Pd6FeHf (P4/mmm), on the lattice of HfTiPd6 by DFT (PBEsol) => spin polarization ratio near the Fermi energy -33.36 %, largest atomic spin magnetic moment 3.414 μB
C4H6N4O3Te2 (P-1) by HSEsol => theoretical lowest direct bandgap 3.366 eV, m_h* (harmonic average over directions) 2.374 m_e
ZnCu2Ba2O2S2 (I4/mmm) by r2SCAN meta-GGA => m_h* (harmonic average over directions) 0.800 m_e
KRb2NF6 (Fm-3m) by HSE06 hybrid DFT => theoretical bandgap energy 4.46 eV
elemental nitrogen (P2_1), at 4 GPa by HSEsol => theoretical bandgap energy 8.19 eV [experiment: N2 (Pa-3): optical gap 8.5 eV (film, 6 K, VUV absorption)]
Zn6HgSe7 (R3m) by PET-OMat-S (machine-learned potential) (remark: without LO-TO splitting) => highest-frequency Γ mode without LO–TO splitting 225 cm-1
CsGeO6Cl (P312), +1.6% uniaxial strain along [11-20] by DFT (PBEsol) (remark: doubtful) => m_h* (harmonic average over directions) 5.372 m_e
Bi3SbSeTe5 (R3m), at 0.5 GPa by HSE06+D3 => theoretical bandgap energy 0.70 eV
Sc3Ga2Al2N7 (R3m), +2.4% uniaxial strain along [11-20] by PET-OMat-S+D3(BJ) (machine-learned potential) => mean atomic volume 10.0 Å^3/atom
PtWS3Se (Pm) by rev-vdW-DF2 => N(E) within ~0.2 eV of E_F 0.440 states/eV per atom
Zn3SrBa3Br14 (P31m) by PBEsol+D3 (remark: doubtful: it includes the strain energy of another functional's geometry) => formation energy from the elements -2.08 eV per atom
Pb2Sn2SeTe3 (Cmmm) by HSE06 hybrid DFT => mean atomic volume 32.4 Å^3/atom
Bi2SnK2Rb2 (R-3m) by DFT (PBEsol) => mean atomic volume 49.2 Å^3/atom
Li2RbCsBr4 (Imm2), +3.6% shear strain between [100] and [010] by HSE06 hybrid DFT => theoretical lowest direct bandgap 5.313 eV
GaFe3 (Immm) by DFT (PBEsol) => unit-cell edge length a 3.049 Å, b-axis lattice constant 3.959 Å, c-axis lattice parameter 7.802 Å, crystal density 8.366 g cm⁻³, mean nearest-neighbor separation 2.451 Å
Co3NiPt2 (C2/m) by DFT (PBEsol) => lowest Γ-point phonon frequency excluding acoustic modes (imaginary reported as negative) 105.0 cm-1
MgAg2GeTe4 (C2) by HSE06 hybrid DFT => crystal density 5.333 g cm⁻³, mean nearest-neighbor separation 2.680 Å
Ga2ReMnNd2 (P-4m2) by PET-OMat-S (machine-learned potential) => mean atomic volume 21.9 Å^3/atom
AuYO2 (P6_3/mmc), +3% uniaxial strain along [11-20] by SCAN => m_h* (harmonic average over directions) 0.708 m_e, strain energy E_s 5.985 meV/atom, uniaxial stress σ (positive in tension) 3.981 GPa
AlPtMg2 (P6_3/mmc) by PET-OMat-S (machine-learned potential) => K_0 90 GPa
MoNbBa2O6 (Fm-3m), at 5 GPa by r2SCAN meta-GGA (remark: not the ground state) => magnetic moment 0.28 μ_B/atom
yuanjiangite (SnAu) by r2SCAN meta-GGA => formation energy from the elements -0.13 eV per atom [experiment: formation enthalpy -30.5 kJ/mol (at 273 K, by metal solution calorimetry)]
potassium hexafluorostannate(IV) (Fm-3m) by PET-MAD-S 1.6 (machine-learned potential) => mean atomic volume 16.5 Å^3/atom
Mg2Y2O5 (P63/mmc), on the lattice of Mg2Sc2O5 by mTASK => theoretical bandgap energy 5.16 eV
TiZr2NbN2 (Amm2) by r2SCAN meta-GGA => formation energy from the elements -1.32 eV per atom
Sn8S3Se4Te (P4/mmm), on the lattice of Pb8S3Se4Te by r2SCAN meta-GGA => mean nearest-neighbor separation 2.898 Å, mean distance between the tin site and the 6 closest atoms 3.080 Å
Co2PuSi2 (Fmmm), +0.75% uniaxial strain along [100] by DFT (PBEsol) => mean atomic volume 14.2 Å^3/atom
K5H4F (R-3m) by DD-r2SCANH => theoretical bandgap energy 6.36 eV
CuNi3O (Pm-3m) by r2SCAN meta-GGA => mean atomic volume 10.5 Å^3/atom
VCu3Se2Te2 (I-4m2) by HSE06 hybrid DFT => energy difference ΔE with respect to the Cmm2 ordered configuration 5.083 meV/atom
BiRh2AsS2 (P2_1) by PET-OMat-S (machine-learned potential) => formation energy from the elements -0.44 eV per atom
TaLaSr2O6 (R-3) by DFT (PBEsol) => theoretical bandgap energy 3.63 eV